{"formula": "ordered Na0.5Li0.5BeAs", "sg": "P-3m1", "xc": "optB86b-vdW", "volume [Å³/atom]": 17.0}
{"formula": "hexagonal palladium monotelluride", "case": "-0.5% isotropic strain within the (0001) plane", "xc": "GGA-PBEsol", "volume [Å³/atom]": 20.9, "experiment": "unstrained PdTe (P63/mmc): volume = 21.17 Å³/atom (diffraction)"}
{"formula": "In3SeS", "sg": "P2/m", "xc": "GGA-PBEsol", "volume [Å³/atom]": 24.9}
{"formula": "HgCu2S2Te", "sg": "P3m1", "xc": "HSE", "volume [Å³/atom]": 22.3}
{"formula": "Mg4LaY", "sg": "F-43m", "case": "-3% isotropic strain within the (110) plane", "xc": "HSE", "volume [Å³/atom]": 26.2}
{"formula": "ordered PdNi2Zn0.5Cd2.5", "sg": "I4/mmm", "case": "under 3 GPa pressure", "xc": "r²SCAN", "volume [Å³/atom]": 14.6}
{"formula": "3R β-CuCNS", "case": "+2% [11-20] uniaxial strain", "xc": "BLYP", "volume [Å³/atom]": 18.8, "experiment": "unstrained CuCNS (Pbca): volume = 16.53 Å³/atom (diffraction)"}
{"formula": "YLaAl4", "sg": "F-43m", "xc": "AM05+U", "volume [Å³/atom]": 20.9}